Simulation summary

At the DFT (PBEsol) level, chalcopyrite CuInSe2 in I-42d (-1.5% biaxial strain in the (001) plane) shows a lattice parameter a of 5.681 Å, a lattice parameter c of 11.84 Å, a volumetric mass density of 5.847 g/cc, an average nearest-neighbor distance of 2.444 Å, a distance from selenium to the closest atom in its first coordination shell of 2.388 Å and a distance from selenium to the furthest atom in its first coordination sphere of 2.612 Å. As measured, unstrained CuInSe2 (chalcopyrite, I-42d) has a = 5.782, c = 11.564 Å and a density of 5.77 g/cm³. At the DFT-LDA level, zinc-blende FeO (on the lattice of ZnO) shows a magnetic moment of 2.00 μB/atom. At the GFN1-xTB (tight binding) level, MoWSe4 in #164 (+2.4% uniaxial strain along [11-20]) shows a hole effective mass (harmonic mean over directions) of 0.730 m0, an energy relative to the unstrained structure of 4.819 meV/atom and a uniaxial tensile stress (negative in compression) of 3.249 GPa. At the DFT (PBE) level, TaSi5C6 in #6 shows an enthalpy of formation of -0.07 eV per atom. According to r2SCAN meta-GGA, Gd2SeTe in #166 (remark: doubtful: it includes the strain energy of another functional's geometry) has an enthalpy of formation of -1.78 eV per atom. According to PBEsol0, Ba2ZrTiO6 in #123 (+2% uniaxial strain along [001]) has a calculated energy band gap of 3.95 eV. When unstrained Ba2ZrTiO6 (alloy, Pm-3m) is measured, the band gap is 3.3 eV (diffuse reflectance). At the DFT (PBEsol) level, SrTiSi2 in #26 (at 4 GPa) shows a DOS within ~0.2 eV of E_F of 0.824 states/eV per atom. At the DFT-LDA level, WMoSe2Te2 in #6 (remark: doubtful: it includes the strain energy of another functional's geometry) shows an enthalpy of formation of -0.28 eV per atom.